{"formula": "BNaPt3", "sg": "P6/mmm, No. 191", "xc": "PBEsol", "unit-cell parameter a [Å]": 5.532, "c-axis lattice parameter [Å]": 5.511, "ρ [g/cm3]": 14.07, "nearest-neighbor distance averaged over all atoms [Å]": 2.265, "measured": "a = 5.547, c = 5.504 Å (diffraction)"}
{"formula": "rocksalt aluminum arsenide", "sg": "Fm-3m, No. 225", "xc": "PET-MAD-S 1.6 (machine-learned potential)", "Hill shear modulus [GPa]": 50.37, "VRH Young's modulus [GPa]": 126.7, "total energy with respect to the P63/mmc structure [meV per atom]": 28.82, "measured": "AlAs (F-43m): shear modulus 44 GPa, Young's modulus 116 GPa"}
{"formula": "MnFe3Pd2Pt2", "sg": "P4mm", "case": "-3.6% uniaxial strain along [001], other dimensions held", "xc": "PBE", "remark": "doubtful: the average over energy may be far from the value at the Fermi level itself, and can even change the other way", "average DOS within approximately ±0.2 eV of the Fermi level [states/eV per atom]": 0.701}
{"formula": "NaHS", "sg": "P21/m", "case": "+1.8% shear strain between [001] and [010]", "xc": "HSE06", "calculated band gap E_g [eV]": 4.5}
{"formula": "Cd2Co3Cu3N2", "sg": "P-4m2, No. 115", "case": "+0.8% isotropic strain within the (001) plane", "xc": "PBE", "average DOS within approximately ±0.2 eV of the Fermi level [states/eV per atom]": 0.455, "spin polarization P close to the Fermi level [%]": -41.59, "largest local spin magnetic moment μ_spin [μB]": 1.015, "energy difference ΔE with respect to the unstrained lattice [meV per atom]": 1.176, "average of the two in-plane principal stresses (tension taken as positive) [GPa]": 2.001}
{"formula": "O3RuTi", "sg": "R3c, No. 161", "case": "pressure: 2.5 GPa", "xc": "PBEsol", "direction-averaged hole mass m_h (harmonic mean) [mₑ]": 0.551}
{"formula": "cubic double perovskite Ba2BiO6Ta", "xc": "BLYP", "formation energy from the elements [eV/atom]": -2.7}
{"formula": "barium peroxide", "sg": "Pnma, No. 62", "xc": "r2SCAN", "remark": "doubtful", "conduction-band effective mass [mₑ]": 1.70}